DFT results

Ni$_4$Si$_3$Ge (Pm) / MACE-MPA-0 (machine-learned potential) / volume: 12 Å³ per atom
LaGaAs$_2$ (lanthanum gallium arsenide) (P3m1), at a pressure of 4 GPa / PET-MAD-S 1.6 (machine-learned potential) / volume: 28 Å³ per atom
In3Ga2AsSb4 (R3m) / DFT-PBEsol / volume: 31 Å³ per atom
Ag$_2$F$_3$ (silver fluoride) (R-3c) / DFT-PBEsol / volume: 15 Å³ per atom
bcc magnesium / DFT-r2SCAN / volume: 22 Å³ per atom [measured: Mg (P63/mmc): volume 23.24 Å³/atom (diffraction)]
GaAs (gallium arsenide) / GFN1-xTB (tight binding) / volume: 24 Å³ per atom [measured: volume 22.59 Å³/atom (diffraction)]
NbGe$_2$Sb (P3m1) / rev-vdW-DF2 / volume: 25 Å³ per atom
HfSnO$_4$ (hafnium tin oxide) (P4/mmm) / DFT-r2SCAN / volume: 11 Å³ per atom
antiperovskite Fe$_3$NiN, under uniaxial strain of -0.75% in the [110] direction / DFT-PBEsol / volume: 10 Å³ per atom
β-ruthenium tetraphosphide (P-1) / DFT-PBEsol / volume: 15 Å³ per atom [measured: volume 15.44 Å³/atom (diffraction)]
GaAlB$_2$N$_4$ (Amm2) / DFT-PBEsol / volume: 8 Å³ per atom
ZnIn$_2$SnO$_6$ (zinc indium tin oxide) (P-6m2), at a pressure of 15 GPa / DFT (LDA) / volume: 11 Å³ per atom
Ag$_6$GaSb (silver gallium antimonide) (Pmm2), under uniaxial strain of -1.5% in the [100] direction / SevenNet-l3i5 (machine-learned potential) / volume: 19 Å³ per atom
HfZrO$_4$ (HZO) (P-4m2), -1.5% (001) biaxial strain / DFT-PBE / volume: 11 Å³ per atom
W$_2$S$_3$Te (Imm2) / PBE+D3(BJ) / volume: 19 Å³ per atom
Hf2ZrS5Se (P3m1) / PBE+D3(BJ) / volume: 22 Å³ per atom